When NbCuRb<sub>2</sub>Te<sub>4</sub> (Fddd) is calculated with r2SCAN+rVV10, the calculated electronic band gap is 0.8 eV.

We ran r²SCAN on LuNbO4 (C2/m) and found that its calculated electronic band gap is 3.8 eV.

We ran r2SCAN+rVV10 on BiAs<sub>3</sub>O<sub>6</sub> (P-3) and found that its calculated electronic band gap is 3.8 eV.

When eulytite (bismuth orthosilicate) is calculated with G0W0 with spin-orbit coupling, the calculated electronic band gap is 5.5 eV. When Bi4Si3O12 (I-43d) is measured, the optical gap is 4.35 eV (single crystal, transmission cut-off wavelength).

We ran HSE06+D3 on Pt<sub>2</sub>BP<sub>7</sub>F<sub>24</sub> (R3m) and found that its calculated electronic band gap is 3.9 eV.

When Li<sub>12</sub>Na<sub>3</sub>CsGe<sub>4</sub>O<sub>16</sub> (I4/m) is calculated with HSE06, the calculated electronic band gap is 5.8 eV.

We ran HSE06 on Ca<sub>2</sub>GaO<sub>5</sub>B (Ima2) and found that its calculated electronic band gap is 4.9 eV.

When WK<sub>3</sub>AsSe<sub>3</sub> (Pnma) is calculated with HSE06, the calculated electronic band gap is 1.9 eV.

We ran r²SCAN on calcium hafnate (R3c) and found that its calculated electronic band gap is 5.3 eV.

We ran r2SCAN+rVV10 on Cu<sub>9</sub>K (P-31m) and found that its calculated electronic band gap is 0.0 eV.

We ran HSE06 on MgSr<sub>2</sub>Se<sub>2</sub>F<sub>2</sub> (I4/mmm) and found that its calculated electronic band gap is 3.5 eV.

We ran DD-r2SCANH with spin-orbit coupling on Y<sub>3</sub>Rb<sub>2</sub>BO<sub>4</sub>N<sub>2</sub> (P6<sub>3</sub>/mmc) and found that its calculated electronic band gap is 5.4 eV.